Ba2AlNbO6 (P4/mmm), neutral vacant O site (next to 2 Al), 40-atom simulation cell by B3LYP (remark: doubtful: the moment doesn't fit the electron count, so bands are partly filled on this k-mesh) -> computed widest gap near the Fermi level 1.787 eV, computed gap between filled and empty levels 0.000 eV, net spin moment of the cell 1.5 μB, largest spin moment on one atom 0.211 μB
Hf2Ni2Zn3 (C2/m), (100) surface, 4.1 Å film by HSE06 hybrid DFT -> computed band gap 0.00 eV
In2Si2P3Br3, Cd incorporated on the In sublattice in a sheet, with 16.7% cadmium by HLE16 (remark: doubtful) -> work function 7.08 eV
brannerite-type UTi2O6(110), film 3.4 angstroms in thickness by GGA-PBEsol -> surface energy 0.78 J/m2
IrIn3(001) (Cmcm), film 8.7 angstroms in thickness by GGA-PBEsol -> surface energy 0.95 J/m2
Zn2Si33C35 (R3), pair in the far arrangement by HSE06 hybrid DFT (remark: doubtful: the moment doesn't fit the electron count, so bands are partly filled on this k-mesh) -> computed widest gap near the Fermi level 1.984 eV, computed gap between filled and empty levels 0.000 eV, net spin moment of the cell 1.5 μB, largest spin moment on one atom 0.233 μB
TiMo2Ga2 (P4/mbm) by r2SCAN meta-GGA -> lattice constant a 6.691 Å, lattice constant c 3.421 Å, density 8.224 g/cm³, mean distance to the nearest neighbour 2.512 Å, shortest distance between two atoms 2.426 Å
Nb2VSi2 (P4/mbm), (100) surface, 13.0 Å film by r²SCAN+SOC -> work function 4.21 eV
CaZrV2O8(100) (I-4m2), film 3.5 angstroms in thickness by r2SCAN meta-GGA -> ionization potential 7.39 eV
Ba2OsH6 (Fm-3m) by r2SCAN meta-GGA -> lattice constant a 8.052 Å
TaNb5C3Se6 (Cm) by r²SCAN-L -> density of states within about 0.4 eV of the Fermi level 0.260 states/eV per atom
SrAg2AlSe4 (I222) by PET-OMAD-S (machine-learned potential) -> formation energy -0.80 eV/atom
ordered PbSe0.4Te0.6 (C2/m), In incorporated on the Pb sublattice (next to 6 Se), 1 out of 15 by DFT-LDA (remark: doubtful: it includes the strain energy of another functional's geometry) -> substitution energy 0.53 eV
ZrTi2AgN (P4/mmm) by PET-MAD-S 1.6 (machine-learned potential) -> bulk modulus 156 GPa
NbIr2(001) (I4_1/amd), film 12.0 angstroms in thickness by GGA-PBEsol -> density of states within about 0.2 eV of the Fermi level 0.731 states/eV per atom
NpS (Fm-3m) by GGA-PBEsol -> density of states within about 0.4 eV of the Fermi level 2.818 states/eV per atom, spin polarisation near the Fermi level 78.53 %, largest spin moment on one atom 3.257 μB [measured: ordered moment = 0.9 μB (NaCl type, for Np)]
IrCo6Ni5 (Cmmm), Pd incorporated on the Co sublattice (next to 4 Co, 2 Ir and 6 Ni), 1 out of 18 by r²SCAN+rVV10 (remark: doubtful: it includes the strain energy of another functional's geometry) -> substitution energy 0.31 eV
MgGeP2 (I-42d), Nb incorporated on the Ge sublattice, 1 out of 8 by DFT-LDA -> computed widest gap near the Fermi level 0.698 eV, computed gap between filled and empty levels 0.000 eV [measured: undoped MgGeP2 (sphalerite, F-43m): band gap = 2.0 eV]
ordered Mg0.2Zn0.8O (Immm), Al incorporated on the Zn sublattice (site 1 of 2), 1 out of 20 by GGA-PBEsol -> computed widest gap near the Fermi level 1.300 eV, computed gap between filled and empty levels 0.000 eV [measured: Mg0.2Zn0.8O (wurtzite, P63mc): band gap = 3.58 eV (film, 300 K, UV-Vis transmittance and reflectance)]
LaZnAl(100) (Imm2), film 4.6 angstroms in thickness by r²SCAN+D4 -> surface energy 1.24 J/m2
Co4Ga3Sn (R-3m), Al incorporated on the Sn sublattice, 1 out of 4 by GGA-PBEsol -> substitution energy -1.38 eV
TaMn3Ni12 (P4/mmm), Fe incorporated on the Ni sublattice (site 3 of 5), with 8.33% iron by DFT-LDA -> density of states within about 0.4 eV of the Fermi level 1.077 states/eV per atom, spin polarisation near the Fermi level 24.96 %, net spin moment of the cell 12.98 μB, largest spin moment on one atom 3.037 μB
Ca2Ga2O5 (Ima2), Cu incorporated on the Ga sublattice (6-fold site), 1 out of 8 by HSE06 hybrid DFT -> lattice constant a 14.83 Å, lattice constant b 5.534 Å, lattice constant c 5.305 Å, mean distance from the doped site to its 6 nearest neighbours 2.049 Å, change in volume per atom -0.093 %
ZrTi6VN4 (Amm2) by r2SCAN meta-GGA -> lattice constant a 6.098 Å, lattice constant b 6.999 Å, lattice constant c 7.076 Å